Simulation summary

| formula | space group | case | experiment | theory | mean atomic volume [Å³ per atom] |
|---|---|---|---|---|---|
| Na2Si2Se5 | Cmcm | -0.75% biaxial strain in the (100) plane | - | PET-OMat-S+D3(BJ) (machine-learned potential) | 25.5 |
| BaSrRu2O6 | P4/mmm | - | - | MACE-MPA-0 (machine-learned potential) | 13.0 |
| trigonal AlGaIn2N4 | P3m1 | P3m1 configuration, 20% heteroatomic pairs | - | PBEsol | 13.2 |
| rhombohedral ordered Si0.75Ge0.25O2 | R-3 | - | - | PBEsol | 7.7 |
| tetragonal TiAl2BaO6 | I-42m | - | - | MACE-MPA-0+D3(BJ) (machine-learned potential) | 10.8 |
| tetragonal NbKF6 | P42/mcm | - | NbKF6 (P-4c2): volume = 16.85 Å³/atom (diffraction) | PBE | 17.9 |
| trigonal ScBP2 | P-3m1 | at 7.5 GPa | - | r2SCAN | 14.2 |
| monoclinic ordered WSe1.75Te0.25 | Cm | uniaxial strain ε = +1.6% along [010] | - | GFN1-xTB (tight binding) | 19.1 |
| Hf2Zr3NbN6 | P3m1 | - | - | PET-OMat-S (machine-learned potential) | 11.8 |
| trigonal TaHfVC3 | P-3m1 | uniaxial strain ε = -0.8% along [0001] | - | PET-OMat-S (machine-learned potential) | 10.9 |
| orthorhombic HfSiO4 | Cmmm | - | HfSiO4 (I41/amd): volume = 10.73 Å³/atom (diffraction) | rev-vdW-DF2 | 10.2 |
| monoclinic Ga8ZnNa | C2/m | - | - | PBEsol | 19.5 |
| tetragonal NiCo4Si10 | I4/mmm | - | - | PET-OMat-S (machine-learned potential) | 12.9 |
| tetragonal Ti2CaBaO6 | P4/mmm | - | - | MACE-MPA-0+D3(BJ) (machine-learned potential) | 12.2 |
| trigonal ordered In0.5Ga0.5N | P3m1 | - | - | LAK | 13.9 |
| LuS | P63/mmc | - | LuS (Fm-3m): volume = 18.82 Å³/atom (diffraction) | PBEsol | 19.2 |
| tetragonal TiZrCN | P4/mmm | - | - | MACE-MPA-0 (machine-learned potential) | 11.3 |
| orthorhombic PdCoRuSi6 | Imm2 | - | - | r2SCAN | 14.1 |
| orthorhombic GaAuTe2 | Cmmm | P4/mmm configuration, 67% heteroatomic pairs | - | PBE | 24.9 |
| trigonal GaIn5PAs5 | P3m1 | - | - | PET-OMat-S+D3(BJ) (machine-learned potential) | 27.1 |
| rhombohedral ordered KCl0.5Br0.5 | R-3m | -1.6% (0001) biaxial strain | - | MACE-MPA-0 (machine-learned potential) | 34.5 |
| orthorhombic GaB2P3 | Cmc21 | - | - | PBEsol | 14.2 |
| orthorhombic Sn2NiAg5 | Pmm2 | uniaxial strain ε = +2.4% along [001] | - | PET-OMat-S (machine-learned potential) | 18.4 |
| Ga2NP | P3m1 | - | - | PBE | 16.1 |